Computed values

| Formula | Symmetry | System | Method | Remark | Result | measured |
|---|---|---|---|---|---|---|
| CaV2O5 | Pmmn | tungsten incorporated on the vanadium sublattice, 1 in 8 | GGA-PBEsol | doubtful: the result may have an error that comes from the set-up or the analysis | computed maximum bandgap in the neighbourhood of the Fermi energy 0.333 eV | - |
| Hf3Zr2Se10 | - | neutral Hf-on-Zr antisite in a sheet, 30-atom cell | HSE | - | computed maximum bandgap in the neighbourhood of the Fermi energy 1.090 eV; computed E_LUMO − E_HOMO 1.090 eV | - |
| CuSnBiSe3 | P21/m | neutral copper-on-tin antisite defect, 24-atom cell | HSE | - | computed maximum bandgap in the neighbourhood of the Fermi energy 0.535 eV; computed E_LUMO − E_HOMO 0.376 eV; net spin magnetization integrated over the cell 1 Bohr magnetons; largest atomic spin magnetic moment 0.272 Bohr magnetons | - |
| NaBa4B3N6 | Im-3m | - | evGW0@PBEsol | - | computed maximum bandgap in the neighbourhood of the Fermi energy 3.293 eV; computed E_LUMO − E_HOMO 3.293 eV | - |
| tetragonal H6PNO4 | - | silicon incorporated on the nitrogen sublattice, 1 in 4 | GGA-PBEsol | - | computed maximum bandgap in the neighbourhood of the Fermi energy 5.462 eV; computed E_LUMO − E_HOMO 0.000 eV | undoped H6PNO4 (I-42d): optical gap 6.8 eV (approximate one-photon absorption edge) |
| Nb2Mo2O11 | R-3m | vanadium incorporated on the molybdenum sublattice, 1 in 4 | r2SCANh | - | computed maximum bandgap in the neighbourhood of the Fermi energy 2.620 eV; net spin magnetization integrated over the cell 1 Bohr magnetons; largest atomic spin magnetic moment 0.169 Bohr magnetons | - |
| Mg2ZnSSe2 | Cmc21 | cadmium incorporated on the zinc sublattice, 1 in 8 | DD-PBE0 | - | computed maximum bandgap in the neighbourhood of the Fermi energy 3.939 eV; computed E_LUMO − E_HOMO 3.939 eV | - |
| TlTaF6 | R-3 | - | HSE | - | computed maximum bandgap in the neighbourhood of the Fermi energy 5.958 eV; computed E_LUMO − E_HOMO 5.958 eV | - |
| SnZnO2 | P-1 | neutral tin interstitial, 32-atom cell | HISS | - | computed maximum bandgap in the neighbourhood of the Fermi energy 0.881 eV; computed E_LUMO − E_HOMO 0.881 eV | - |
| InAlPAs | I212121 | - | AK13 | - | computed maximum bandgap in the neighbourhood of the Fermi energy 2.418 eV; computed E_LUMO − E_HOMO 2.418 eV | - |
| Pb3Sn3S4Se2 | P3m1 | neutral vacant selenium site (next to 3 Pb and 3 Sn), 36-atom cell | B1WC | doubtful: the cells may differ in a second way, such as a distortion that only some of them made, so their differences needn't come from the stated change | computed maximum bandgap in the neighbourhood of the Fermi energy 0.843 eV; computed E_LUMO − E_HOMO 0.843 eV | - |
| BeZn3S4 | P-43m | gallium incorporated on the zinc sublattice, 1 in 12 | SCAN0 | - | computed maximum bandgap in the neighbourhood of the Fermi energy 2.632 eV; computed E_LUMO − E_HOMO 1.578 eV; net spin magnetization integrated over the cell 0.992 Bohr magnetons; largest atomic spin magnetic moment 0.343 Bohr magnetons | - |
| FeSb4 | C2 | - | B3LYP+SOC | - | computed maximum bandgap in the neighbourhood of the Fermi energy 1.256 eV; computed E_LUMO − E_HOMO 1.256 eV | - |
| Rh2S3 | Pbcn | - | HSE | - | computed maximum bandgap in the neighbourhood of the Fermi energy 1.176 eV; computed E_LUMO − E_HOMO 1.176 eV | band gap 0.8 eV (300 K, thermal activation) |
| SrAcO2I | I4mm | Cl substituting for I, 20% Cl | MS-B86bl | - | computed maximum bandgap in the neighbourhood of the Fermi energy 3.655 eV; computed E_LUMO − E_HOMO 3.655 eV | - |
| MgCd2Te3 | Cm | neutral vacant tellurium site (site 5 of 6), 36-atom cell | HSE | - | computed maximum bandgap in the neighbourhood of the Fermi energy 1.845 eV; computed E_LUMO − E_HOMO 1.845 eV | - |
| RbTlS | P3m1 | - | GGA-PBEsol | - | computed maximum bandgap in the neighbourhood of the Fermi energy 1.474 eV; computed E_LUMO − E_HOMO 1.474 eV | - |
| CdHgZn2Te4 | Pmm2 | neutral zinc-on-cadmium antisite defect, 32-atom cell | HLE16 | - | computed maximum bandgap in the neighbourhood of the Fermi energy 1.178 eV; computed E_LUMO − E_HOMO 1.178 eV | - |
| Rb2MgZnF6 | P4/mmm | gallium incorporated on the zinc sublattice, 1 in 4 | HSE | - | computed maximum bandgap in the neighbourhood of the Fermi energy 4.777 eV; computed E_LUMO − E_HOMO 1.548 eV; net spin magnetization integrated over the cell 1 Bohr magnetons; largest atomic spin magnetic moment 0.532 Bohr magnetons | - |
| beta-BeO | - | rhodium incorporated on the beryllium sublattice, 1 in 16 | r²SCAN | doubtful | computed maximum bandgap in the neighbourhood of the Fermi energy 2.093 eV | undoped BeO (wurtzite, P63mc): band gap 10.6 eV |
| VPt3S2Se6 | - | phosphorus incorporated on the sulfur sublattice (next to 3 Pt) in a sheet, 1 in 6 | HSE | - | computed maximum bandgap in the neighbourhood of the Fermi energy 0.553 eV; computed E_LUMO − E_HOMO 0.553 eV; net spin magnetization integrated over the cell 2 Bohr magnetons; largest atomic spin magnetic moment 1.283 Bohr magnetons | - |
| LaAuOS | Cmme | - | HSE03 | - | computed maximum bandgap in the neighbourhood of the Fermi energy 1.452 eV; computed E_LUMO − E_HOMO 1.452 eV | - |
| chalcopyrite AgAlTe2 | - | titanium incorporated on the aluminum sublattice, 10% Ti | DD-r2SCANH | - | computed maximum bandgap in the neighbourhood of the Fermi energy 2.010 eV; computed E_LUMO − E_HOMO 2.010 eV; net spin magnetization integrated over the cell 1 Bohr magnetons; largest atomic spin magnetic moment 0.952 Bohr magnetons | undoped AgAlTe2 (I-42d): band gap 2.27 eV |
| Sc3InAl2N6 | C2/m | neutral In-on-Sc antisite (site 2 of 2), 36-atom cell | HSE | - | computed maximum bandgap in the neighbourhood of the Fermi energy 2.559 eV; computed E_LUMO − E_HOMO 2.559 eV | - |
| BeHg6Te7 | R3 | cadmium incorporated on the mercury sublattice (site 1 of 2), 1 in 12 | GW (G0W0 from HSE06) | - | computed maximum bandgap in the neighbourhood of the Fermi energy 0.502 eV; computed E_LUMO − E_HOMO 0.502 eV | - |
| chalcopyrite ZnGeP2 | I-42d | Cd substituting for Ge, 25% Cd | HSE | - | computed maximum bandgap in the neighbourhood of the Fermi energy 1.143 eV; computed E_LUMO − E_HOMO 0.000 eV | undoped ZnGeP2 (chalcopyrite, I-42d): band gap 2.2 eV (298 K) |
| Mo4S2Se3Te3 | P1 | neutral vacant selenium site (site 1 of 3), 24-atom cell | r2SCAN0 | - | computed maximum bandgap in the neighbourhood of the Fermi energy 1.122 eV; computed E_LUMO − E_HOMO 1.122 eV | - |
| MnIn2S2Se2 | C2 | neutral S vacancy, 35-atom cell | LC-ωPBE | - | computed maximum bandgap in the neighbourhood of the Fermi energy 6.886 eV; computed E_LUMO − E_HOMO 6.886 eV; net spin magnetization integrated over the cell 25 Bohr magnetons; largest atomic spin magnetic moment 4.486 Bohr magnetons | - |
| Al2NP | R3m | - | HSE06+D3(BJ) | - | computed maximum bandgap in the neighbourhood of the Fermi energy 0.264 eV; computed E_LUMO − E_HOMO 0.264 eV | - |
| Bi3TaO7 | C2221 | Mo substituting for Ta, 1 in 4 | RS-DDH | doubtful | computed maximum bandgap in the neighbourhood of the Fermi energy 1.784 eV | - |
| Cs3KS2 | P-4m2 | neutral Cs-on-K antisite, 24-atom cell | DD-r2SCANH | - | computed maximum bandgap in the neighbourhood of the Fermi energy 3.984 eV; computed E_LUMO − E_HOMO 3.984 eV | - |
| Ga3Al2B3P8 | P222 | germanium incorporated on the gallium sublattice (site 2 of 2), 1 in 6 | HSE03 | - | computed maximum bandgap in the neighbourhood of the Fermi energy 1.168 eV; computed E_LUMO − E_HOMO 0.000 eV | - |